We ran revPBE on CeRu2Si2 in I4/mmm and found that its volume is 17 Å³/atom. As measured, CeRu2Si2 (I4/mmm) has a volume of 17.15 Å³/atom (diffraction).
We ran r²SCAN on HoPO<sub>4</sub> in I4<sub>1</sub>/amd and found that its volume is 12 Å³/atom. Measurements on it find a volume of 11.86 Å³/atom (diffraction).
When magnetite (Fe3O4) in Fd-3m is calculated with rVV10, the volume is 11 Å³/atom. Measurements on it find a volume of 10.56 Å³/atom (diffraction).
When skutterudite IrAs<sub>3</sub> is calculated with PBE, the volume is 20 Å³/atom. In the lab, it shows a volume of 18.97 Å³/atom (diffraction).
We ran rVV10 on scheelite CaWO<sub>4</sub> and found that its volume is 13 Å³/atom. In experiments on it, the volume is 13.04 Å³/atom (298 K, diffraction).
When PbAlO(BO<sub>3</sub>) in Pnma is calculated with BLYP, the volume is 13 Å³/atom. When it is measured, the volume is 11.33 Å³/atom (diffraction).
We ran r2SCANh on perovskite KZnF<sub>3</sub> and found that its volume is 13 Å³/atom. When it is measured, the volume is 13.29 Å³/atom (diffraction).
We ran rVV10 on rock-salt TiN in Fm-3m and found that its volume is 10 Å³/atom. As measured, it has a volume of 9.49 Å³/atom (diffraction).
When Tl3AsSe3 in R3m is calculated with PBE+D3, the volume is 29 Å³/atom. When it is measured, the volume is 28.50 Å³/atom (diffraction).
We ran BEEF-vdW on Bi7O5F11 in C2 (remark: it relaxed far from the starting structure) and found that its volume is 16 Å³/atom. When it is measured, the volume is 14.85 Å³/atom (293 K, diffraction).
When Cs<sub>2</sub>Hg<sub>6</sub>S<sub>7</sub> (cesium mercury sulfide) in P4<sub>2</sub>nm is calculated with LDA, the volume is 26 Å³/atom. In experiments on it, the volume is 27.62 Å³/atom (215 K, diffraction).
When TiMn<sub>2</sub> Laves phase is calculated with rVV10, the volume is 13 Å³/atom. Measurements on it find a volume of 13.38 Å³/atom (diffraction).
When BaLa<sub>2</sub>ZnO<sub>5</sub> (barium lanthanum zinc oxide) in I4/mcm is calculated with HSE06, the volume is 15 Å³/atom. In the lab, it shows a volume of 15.37 Å³/atom (diffraction).
We ran revPBE+D3 on BaEr<sub>2</sub>CuO<sub>5</sub> (barium erbium copper oxide) in Pnma and found that its volume is 13 Å³/atom. In the lab, BaEr2CuO5 (Pnma) shows a volume of 13.53 Å³/atom (diffraction).
When Na in Im-3m is calculated with HSEsol, the volume is 37 Å³/atom. In experiments on it, the volume is 37.98 Å³/atom (78 K, diffraction).
We ran B3LYP on Cu6Sn5 in C2/c and found that its volume is 19 Å³/atom. Measurements on it find a volume of 17.78 Å³/atom (diffraction).